Simulation summary

crystal & space group & system & expt. & method & remark & result \\
\hline
pentacopper silicide & Cmmm, orthorhombic & - & - & DFT-PBEsol & - & volume 11.4 Å³ per atom \\
ordered Mg0.4Cd0.4Hg0.2Te & R3m, rhombohedral & - & - & GW (G0W0 from r²SCAN) & - & calculated smallest direct gap 1.412 eV \\
MgCd4S2Se3 & Imm2 & -3% biaxial strain in the (001) plane & - & hybrid DFT (HSE06) & - & calculated band gap 1.91 eV \\
GaGeIO6 & P312, trigonal & - & - & GW (G0W0 from r²SCAN) & - & calculated band gap 2.91 eV \\
BaAg2Te2 & I4/mmm, tetragonal & - & - & DFT-PBEsol & without LO-TO splitting & highest zone-center phonon 131 cm⁻¹ \\
PtAuAgIn & P4_2/mmc, tetragonal & - & - & SevenNet-0 (machine-learned potential) & without LO-TO splitting & highest zone-center phonon 140 cm⁻¹ \\
Cu3BiS4 & I-42m, tetragonal & - & - & hybrid DFT (HSE06) & - & density of states within about 0.2 eV of the Fermi level 0.326 states/eV per atom \\
Y3LuAl4 & Im-3m, cubic & - & - & DFT (LDA) & - & volume 21.6 Å³ per atom \\
hexagonal Fe3Sn & - & +0.5% uniaxial strain along [1-100] & Fe3Sn (P63/mmc): net moment = 1.7 μB/atom (at 2 K, by SQUID magnetometry, on a single crystal) & hybrid DFT (HSE06) & - & magnetic moment 2.18 μB per atom \\
Ti3Co2Cu & P4/mmm, tetragonal & +3% biaxial strain in the (001) plane & - & DFT (r2SCAN) & doubtful & lowest optical phonon at the zone centre (negative if imaginary) 114.3 cm⁻¹ \\
In4NAs3 & P3m1 & at 6 GPa & - & DFT (LDA) & - & calculated band gap 0.00 eV \\
Rb2YBiS4 & P2/m, monoclinic & at 4 GPa & - & PET-OMat-S (machine-learned potential) & - & lowest optical phonon at the zone centre (negative if imaginary) 57.23 cm⁻¹ \\
NaCdIrH6 & F-43m, cubic & - & - & DFT-PBEsol & without LO-TO splitting & highest zone-center phonon 2085 cm⁻¹ \\
Ga5PAs2Sb2 & Imm2 & - & - & PET-OMat-S (machine-learned potential) & - & shear modulus (Hill average) 34.23 GPa; Young's modulus (Hill average) 85.00 GPa; Poisson's ratio (Hill average) 0.242; Vickers hardness (empirical estimate) 5.168 GPa; longitudinal speed of sound in a polycrystal 4.475 km/s; transverse speed of sound in a polycrystal 2.612 km/s \\
Ag3SbTe4 & C2/m, monoclinic & - & - & hybrid DFT (HSE06) & - & calculated band gap 0.00 eV \\
CuGeSbTe & R3m, rhombohedral & - & - & DFT (r2SCAN) & - & formation energy -0.04 eV per atom \\
CGe7 & P3m1 & - & - & hybrid DFT (HSE06) & - & calculated band gap 0.00 eV \\
SrVO2 & R-3m, rhombohedral & on the lattice of CaVO2 & - & hybrid DFT (HSE06) & - & largest spin moment on one atom 2.333 μB \\
Ti2ZnGe3 & Amm2, orthorhombic & +2% biaxial strain in the (100) plane & - & DFT (r2SCAN) & - & calculated band gap 0.00 eV \\
SrMn2Cl6 & P-31m, trigonal & - & - & hybrid DFT (HSE06) & - & hole mass (harmonic mean over directions) 1.852 m_e; shear modulus (Hill average) 13.69 GPa; Young's modulus (Hill average) 36.28 GPa; elastic constant C11 57.69 GPa; elastic constant C12 29.14 GPa; elastic constant C13 25.41 GPa \\
TiWCAs & P-6m2, hexagonal & - & - & PET-OMat-S (machine-learned potential) & without LO-TO splitting & highest zone-center phonon 631 cm⁻¹ \\
NaScCdH6 & P-6 & - & - & hybrid DFT (HSE06) & - & lowest optical phonon at the zone centre (negative if imaginary) 41.71 cm⁻¹ \\
ordered K0.75Na0.25CN & Fmm2, orthorhombic & - & - & DD-r²SCANH & - & calculated band gap 9.97 eV \\
TiPt6Pd & P4/mmm, tetragonal & +1% biaxial strain in the (001) plane & - & hybrid DFT (HSE06) & without LO-TO splitting & highest zone-center phonon 196 cm⁻¹ \\
ScInAl2N4 & R3m & +1.5% biaxial strain in the (0001) plane, other dimensions held & - & DFT (r2SCAN) & - & mean distance to the nearest neighbour 2.160 Å; shortest distance from Sc to its first shell of neighbours 2.213 Å; longest distance from Sc to its first shell of neighbours 2.228 Å \\
Tl4SbBi3 & P-43m & - & - & PET-OMAD-S (machine-learned potential) & - & formation energy 0.22 eV per atom \\
Nb2TiSnS8 & P-1, triclinic & +1.5% uniaxial strain along [001] & - & HSE06+D3(BJ) & - & calculated band gap 0.00 eV \\
InSbO3 & R3m, rhombohedral & at 4.5 GPa & - & SevenNet-0 (machine-learned potential) & - & volume 15.4 Å³ per atom \\
Sc2Se2Te & R-3m & - & - & MGGAC & - & hole mass (harmonic mean over directions) 0.330 m_e \\
hafnium digermanide & P6_222, hexagonal & on the lattice of TaGe2 & - & r²SCAN+SOC & - & density of states within about 0.2 eV of the Fermi level 0.326 states/eV per atom \\
HfSeH2 & R3m, rhombohedral & - & - & DFT (LDA) & - & volume 11.3 Å³ per atom \\
silver tantalate & Pm-3m, cubic & - & - & hybrid DFT (HSE06) & - & calculated band gap 3.44 eV \\